{"formula": "Pd3Ag2Sn", "sg": "No. 10", "xc": "PBEsol", "average volume per atom [Å³ per atom]": 16.1}
{"formula": "ordered In0.8Ga0.2P0.4Sb0.6", "sg": "No. 160", "case": "+2.4% biaxial strain in the (0001) plane", "xc": "PET-OMat-S (machine-learned potential)", "average volume per atom [Å³ per atom]": 32.2}
{"formula": "gamma-FeSi2", "case": "+1.2% biaxial strain in the (001) plane", "xc": "PET-OMat-S (machine-learned potential)", "average volume per atom [Å³ per atom]": 13.3, "expt.": "unstrained FeSi2 (P4/mmm): volume 12.88 Å³/atom (diffraction)"}
{"formula": "RbMg4Bi3", "sg": "No. 123", "xc": "r2SCAN", "remark": "doubtful: two programs disagree under PBEsol", "average volume per atom [Å³ per atom]": 32.8}
{"formula": "Li3Ag2AuAt6", "sg": "P31m", "xc": "HSE06", "average volume per atom [Å³ per atom]": 37.5}
{"formula": "SrCa3As2", "sg": "Immm", "xc": "HSE06", "average volume per atom [Å³ per atom]": 29.3}
{"formula": "NbCu", "sg": "P2/m", "xc": "r2SCAN", "average volume per atom [Å³ per atom]": 14.8}
{"formula": "YScO3", "sg": "No. 62", "xc": "r²SCAN+D3(BJ)", "average volume per atom [Å³ per atom]": 12.1}
{"formula": "Ba2Cd2In", "sg": "Immm", "xc": "HSEsol", "average volume per atom [Å³ per atom]": 33.6}
{"formula": "ZrAuIn", "sg": "No. 186", "xc": "HSEsol", "average volume per atom [Å³ per atom]": 20.3}
{"formula": "Cu2HfP2", "sg": "No. 164", "case": "at 2 GPa", "xc": "r²SCAN-L", "average volume per atom [Å³ per atom]": 15.1}
{"formula": "NaBiTi2O6", "sg": "No. 146", "xc": "PBEsol", "average volume per atom [Å³ per atom]": 11.6}
{"formula": "rhombohedral BaTiO3", "case": "+1% uniaxial strain along [11-20]", "xc": "vdW-DF3-opt2", "average volume per atom [Å³ per atom]": 13.1, "expt.": "unstrained BaTiO3 (R3m): volume 12.85 Å³/atom (diffraction)"}
{"formula": "La3RuBi", "sg": "No. 160", "xc": "PBEsol", "average volume per atom [Å³ per atom]": 31.2}
{"formula": "HfZn5", "sg": "No. 65", "xc": "HSE06", "average volume per atom [Å³ per atom]": 16.0}
{"formula": "NiCuAl", "sg": "No. 63", "case": "+1.2% biaxial strain in the (010) plane", "xc": "r2SCAN", "average volume per atom [Å³ per atom]": 11.8}
{"formula": "NaAgHgGeSSe3", "sg": "No. 1", "case": "-1% biaxial strain in the (010) plane", "xc": "r2SCAN", "average volume per atom [Å³ per atom]": 26.3}
{"formula": "LiZn2GaS4", "sg": "I-42m", "xc": "optB88-vdW", "average volume per atom [Å³ per atom]": 20.5}
{"formula": "TaNbCo3Ni", "sg": "No. 160", "xc": "SevenNet-l3i5 (machine-learned potential)", "average volume per atom [Å³ per atom]": 12.8}
{"formula": "Li3MgLa2Pd4", "sg": "No. 21", "xc": "PET-MAD-S 1.6 (machine-learned potential)", "average volume per atom [Å³ per atom]": 19.9}
{"formula": "zinc-blende InSb", "sg": "F-43m", "case": "+1% uniaxial strain along [110]", "xc": "HSE06", "remark": "doubtful: the k-mesh, or the interpolation on it, may be too coarse", "average volume per atom [Å³ per atom]": 35.1, "expt.": "unstrained InSb (F-43m): volume 33.98 Å³/atom (diffraction)"}
{"formula": "wurtzite CdS", "case": "-2% uniaxial strain along [0001]", "xc": "Stillinger-Weber (force field)", "average volume per atom [Å³ per atom]": 24.5, "expt.": "unstrained CdS (P63mc): volume 25.12 Å³/atom (diffraction)"}
{"formula": "Ga5N3As2", "sg": "No. 160", "case": "-1% biaxial strain in the (10-10) plane", "xc": "PBEsol0", "average volume per atom [Å³ per atom]": 14.9}
{"formula": "MnP-type IrSi", "sg": "No. 62", "xc": "OFR2", "average volume per atom [Å³ per atom]": 14.1, "expt.": "volume 13.99 Å³/atom (diffraction)"}